HSE06 gives Cs2Cu2HfSe4 (space group P1) a V/N of 31.1 A^3/atom.
r²SCAN predicts that AlLa₄SiNO₈ (space group P2₁/c) has a V/N of 15.7 A^3/atom.
r²SCAN+SOC predicts that InLa₆Ge₂ (space group P6̄2m) has a V/N of 31.0 A^3/atom.
SCAN+rVV10 predicts that TaWSSe3 (space group P-3m1) (at 6 GPa) has a V/N of 18.8 A^3/atom.
PET-OMat-S (machine-learned potential) gives Cd₃Mg₃S₄Se₂ (space group P3m1) (-3% isotropic strain within the (0001) plane) a V/N of 25.0 A^3/atom.
PBEsol gives Sr3Mg4Y (space group P4/mmm) a V/N of 32.7 A^3/atom.
PBEsol predicts that Al₅Ag₄Ni (space group P3m1) has a V/N of 15.5 A^3/atom.
HSE06 gives Zn₃Hg₃SSe₅ (space group P3m1) a V/N of 25.7 A^3/atom.
PBEsol gives TiNiZn5 (space group P4/mmm) (+2.4% biaxial strain in the (001) plane) a V/N of 14.5 A^3/atom.
GFN1-xTB (tight binding) gives GaAlAs2 (space group P3m1) a V/N of 22.8 A^3/atom.
In the lab, C24H18N6 (P-1) shows a volume of 10.20 Å³/atom (298 K, diffraction). PET-OMat-S+D3(BJ) (machine-learned potential) gives C₂₄H₁₈N₆ (space group P1̄) a V/N of 10.1 A^3/atom.
PET-MAD-S 1.6 (machine-learned potential) gives GaAl₇P₂As₆ (space group Pmm2) a V/N of 22.3 A^3/atom.
PET-OMat-S (machine-learned potential) gives Cu₁₁Co (space group C2/m) a V/N of 11.7 A^3/atom.
GFN1-xTB (tight binding) gives Sn₂Si₃ (space group Imma) a V/N of 25.8 A^3/atom.
GFN1-xTB (tight binding) predicts that Zr₂S₃Se (space group Fmm2) (at 16 GPa) has a V/N of 16.6 A^3/atom.
r²SCAN gives Zr₄HfN₅ (space group I4/mmm) (+2.25% isotropic strain within the (110) plane) a V/N of 12.4 A^3/atom.
r²SCAN gives ScSrO₃ (space group Pm3̄m) a V/N of 13.8 A^3/atom.
r²SCAN predicts that NiZr₈ (space group I4/mmm) has a V/N of 21.4 A^3/atom.
r²SCAN gives CuPt-ordered Ga2PAs (space group R3m) (at 2 GPa) a V/N of 21.0 A^3/atom.
HSE06 gives ZrHfSi₄C₆ (space group Cm) (+1% isotropic strain within the (001) plane) a V/N of 12.1 A^3/atom.
PBEsol predicts that Sc₂Sr₃O₅Te (space group P4/mmm) has a V/N of 17.0 A^3/atom.
r²SCAN gives Hg₂SnGeBi₃P (space group P1) a V/N of 32.5 A^3/atom.
PET-OMat-S+D3(BJ) (machine-learned potential) gives CsVN2 (space group Fd-3m) a V/N of 18.2 A^3/atom.
HSE06 predicts that Al₂Mn₃Si (space group Cmmm) (remark: doubtful) has a V/N of 14.7 A^3/atom.